Calculated properties

Ni₆Si₂Ge [P-6], at 20 GPa; LDA; atomic volume: 10 Å3/atom
PtZn [P63/mmc]; PET-MAD-S 1.6 (machine-learned potential); atomic volume: 16 Å3/atom; vs experiment: PtZn (P4/mmm): volume = 14.40 Å³/atom (diffraction)
Pb₆S₃Se₂Te [P4/mmm]; TPSS; atomic volume: 29 Å3/atom
PbSiAs₂ [R3m], at 3 GPa; r²SCAN+D3(BJ); atomic volume: 26 Å3/atom
Ta3NbO10 [Pm], -1.6% biaxial strain in the (001) plane; PET-MAD-S 1.6 (machine-learned potential); atomic volume: 14 Å3/atom
CrFeO₃ [R32], +1.5% biaxial strain in the (11-20) plane; PBE; atomic volume: 10 Å3/atom
Zr₃V₂N₅ [Immm]; MACE-MPA-0 (machine-learned potential); atomic volume: 11 Å3/atom
WMoCuAl₅ [P4/mmm], -0.8% biaxial strain in the (001) plane; EAM (force field); atomic volume: 16 Å3/atom
TiSi₃O₈ [P-4m2], at 6 GPa; optB88-vdW; atomic volume: 18 Å3/atom
ordered W₀.₅Mo₀.₅O₃ [P4cc], -0.75% uniaxial strain along [001]; SevenNet-0 (machine-learned potential); atomic volume: 14 Å3/atom
MgPd₅P [P4/mmm]; PBEsol; atomic volume: 15 Å3/atom
TiV₂ [Fd-3m]; r2SCAN; atomic volume: 15 Å3/atom
NbRu₂Al [P4/mmm]; PBE; atomic volume: 15 Å3/atom; vs experiment: NbRu2Al (Fm-3m): volume = 14.43 Å³/atom (diffraction)
hcp Li; RPBE; atomic volume: 21 Å3/atom; vs experiment: volume = 21.34 Å³/atom (78 K, diffraction)
SiSn [Cc]; GFN1-xTB (tight binding); atomic volume: 26 Å3/atom
ordered Ga₁.₅Al₀.₅NAs [Cmm2], +2% biaxial strain in the (001) plane; PBEsol; atomic volume: 16 Å3/atom
ordered Hg₀.₅Cd₀.₅Se₀.₅Te₀.₅ [Pmm2], -4.5% biaxial strain in the (010) plane; LDA; atomic volume: 29 Å3/atom
Pb₂ZrSnO₆ [Pmm2]; SevenNet-0 (machine-learned potential); atomic volume: 15 Å3/atom
BP [P-6m2]; rev-vdW-DF2; atomic volume: 16 Å3/atom; vs experiment: BP (F-43m): volume = 11.77 Å³/atom (diffraction)
Na₃SbO₄ [P-43n], -1% biaxial strain in the (111) plane; r2SCAN; atomic volume: 15 Å3/atom; vs experiment: unstrained Na3SbO4 (P2/c): volume = 12.21 Å³/atom (diffraction)
TbNi5Ga [Pnma]; PBE; atomic volume: 13 Å3/atom
Al₃B₄N₇ [Cm], at 2 GPa; r²SCAN+rVV10; atomic volume: 10 Å3/atom
ZrN [P6₃/mmc], +0.5% uniaxial strain along [0001]; SevenNet-l3i5 (machine-learned potential); atomic volume: 12 Å3/atom; vs experiment: unstrained ZrN (Fm-3m): volume = 11.99 Å³/atom (diffraction)
trigonal Te, +1.5% biaxial strain in the (0001) plane; SevenNet-l3i5+D3(BJ) (machine-learned potential); atomic volume: 33 Å3/atom; vs experiment: unstrained Te (P3121): volume = 34.00 Å³/atom (diffraction)
CuS [P42/mmc], -3% uniaxial strain along [110]; r²SCAN+D4; atomic volume: 18 Å3/atom; vs experiment: unstrained CuS (P63/mmc): volume = 17.01 Å³/atom (diffraction)
CdZn4S4Te [R3m], -1% biaxial strain in the (0001) plane; PBE; atomic volume: 23 Å3/atom
Ga₅AlP₆ [Cm], +4.5% biaxial strain in the (001) plane; MACE-MPA-0 (machine-learned potential); atomic volume: 22 Å3/atom
InAlNSb [R3m], -2% biaxial strain in the (0001) plane; MACE-MPA-0 (machine-learned potential); atomic volume: 22 Å3/atom
β-InSe, at 0.5 GPa; PBE+D4; atomic volume: 29 Å3/atom
Nb₃IrSi₄ [Pm]; PET-OMat-S (machine-learned potential); atomic volume: 15 Å3/atom
CdHg3Se2Te2 [Pm], -1.2% biaxial strain in the (001) plane; MACE-MPA-0 (machine-learned potential); atomic volume: 33 Å3/atom
InGaO₃ [R32], -0.5% biaxial strain in the (0001) plane; PET-OMat-S (machine-learned potential); atomic volume: 12 Å3/atom; vs experiment: unstrained InGaO3 (P63/mmc): volume = 11.42 Å³/atom (diffraction)